Calculations on orthorhombic IrCoRhAl₄ (Amm2, orthorhombic) (+2% biaxial strain in (001), no Poisson relaxation) with r²SCAN+rVV10 yield a density of states within about 0.2 eV of the Fermi level of 0.411 states/eV per atom, an energy relative to the unstrained cell of 14.36 meV/atom and a mean in-plane stress, positive in tension of 7.800 GPa.
Calculations on CrB-type YSi with r²SCAN yield a longest distance from Y to its first shell of neighbours of 3.131 Å.
Calculations on a 2D sheet of CdBr₂ (uniaxial ΔL/L_0 = +2% along the in-plane direction orthogonal to a shortest lattice vector) with GGA-PBEsol yield an electron affinity of 3.9 eV.
With GGA-PBEsol, we obtain for hexagonal LaAlSiO (P6₃mc, hexagonal) (under an applied pressure of 2.5 GPa) a volume of 19 Å³ per atom.
Calculations on monoclinic ordered MgMnS₁.₅Te₀.₅ (Cm, monoclinic) (moments aligned in the same direction) with LDA+U yield a net magnetic moment of 1.2 μB per atom.
Calculations on TaCu5 (P-62m) with BEEF-vdW yield a density of states within about 0.2 eV of the Fermi level of 0.463 states/eV per atom.
With r²SCAN+rVV10, we obtain for monoclinic MoSnSSe₃ (Cm, monoclinic) a density of states within about 0.2 eV of the Fermi level of 0.355 states/eV per atom.
With GGA-PBEsol, we obtain for monoclinic K₄Ag₃AuZr₂S₈ (C2, monoclinic) (+1.6% strain along [001], no Poisson relaxation) a mean electron effective mass of 0.36 electron masses.
Calculations on tetragonal MnFe₂MgN (P4/mmm, tetragonal) with GGA-PBEsol yield a lowest optical phonon at the zone centre (negative if imaginary) of 169.2 cm⁻¹.
With GLLB-SC, we obtain for monoclinic AsS₂ (C2/m, monoclinic) a hole mass (harmonic mean over directions) of 0.445 m_e.
Calculations on monoclinic Ga₂Ti₂O₇ (C2/m, monoclinic) with HSE06+BSE yield a binding energy of the lowest direct exciton of 0.926 eV, an energy of the lowest bright exciton of 3.987 eV and a refractive index at 589 nm with excitons of 2.133.
With r²SCAN, we obtain for rhombohedral Ti₃Si₄C₇ (R3m, rhombohedral) (biaxially strained by +1.6% in the (0001) plane) a volume of 12 Å³ per atom.
Calculations on rhombohedral K₃TaSeTe₃ (R3m, rhombohedral) (+0.5% uniaxial strain parallel to [0001]) with r²SCAN yield a volume of 38 Å³ per atom.
Calculations on orthorhombic ordered In₀.₂₅Al₀.₇₅P₀.₂₅As₀.₇₅ (Pmm2, orthorhombic) (-2.4% uniaxial strain parallel to [001]) with GGA-PBEsol yield a volume of 23 Å³ per atom.
With GGA-PBEsol, we obtain for orthorhombic ZrSi₆C₃Ge₄ (Imm2, orthorhombic) a density of states within about 0.4 eV of the Fermi level of 0.304 states/eV per atom.
Calculations on trigonal ordered Sn₀.₅₆₂₅Si₀.₄₃₇₅ (P3m1, trigonal) (under an applied pressure of 6 GPa) with GGA-PBEsol yield a density of states within about 0.4 eV of the Fermi level of 0.174 states/eV per atom.
Calculations on KYbO2 (R-3m) with DD-RSH-CAM (remark: 4f levels left out) yield a theoretical band gap of 7.2 eV.
Calculations on C18H18Br2N2O2 (P-1) with r²SCAN+D3(BJ) yield a lattice constant a of 4.996 Å, a lattice constant b of 8.266 Å, a lattice constant c of 10.46 Å, a density of 1.793 g/cm³, a mean distance to the nearest neighbour of 1.161 Å and a shortest distance from Br to its first shell of neighbours of 1.904 Å. Experiment gives it a = 4.946, b = 8.66, c = 10.729 Å (single crystal, 296 K, single-crystal X-ray diffraction, on the paper's own axes).
Calculations on triclinic C₈H₅ClN₄ (P-1, triclinic) (biaxially strained by +0.5% in the (001) plane) with rVV10 yield a hole mass (harmonic mean over directions) of 2.096 m_e, an energy relative to the unstrained cell of 0.071 meV/atom and a mean in-plane stress, positive in tension of 0.190 GPa.
Calculations on monoclinic SrMg₅Te₆ (C2/m, monoclinic) with GGA-PBEsol yield a formation energy of -1.0 eV per atom.
Calculations on monoclinic BaLiBiTe₃ (P2₁/m, monoclinic) with GGA-PBEsol yield a mean electron effective mass of 0.20 electron masses.
With PET-OMat-S (machine-learned potential), we obtain for rhombohedral ordered Hg₀.₂₅Cd₀.₇₅S₀.₅Se₀.₅ (R3m, rhombohedral) (remark: without LO-TO splitting) a highest zone-center phonon frequency of 266 cm⁻¹.
With PET-OMat-S (machine-learned potential), we obtain for orthorhombic CSi₅ (C222, orthorhombic) (biaxially strained by +1.5% in the (010) plane) an energy relative to the unstrained cell of 3.761 meV/atom and a mean in-plane stress, positive in tension of 2.440 GPa.
Calculations on monoclinic Sr₂ZrNbO₆ (C2/m, monoclinic) with optB88-vdW (remark: doubtful: it includes the strain energy of another functional's geometry) yield a formation energy of -3.4 eV per atom.